Calculated properties

| Crystal | Space group | Case | Theory | V/N [Å3/atom] | observed |
|---|---|---|---|---|---|
| hexagonal triiodoborane | P6<sub>3</sub>/m | pressure: 2 GPa | rev-vdW-DF2 | 32.6 | BI3 (P63/m) at ambient pressure: volume = 38.48 Å³/atom (diffraction) |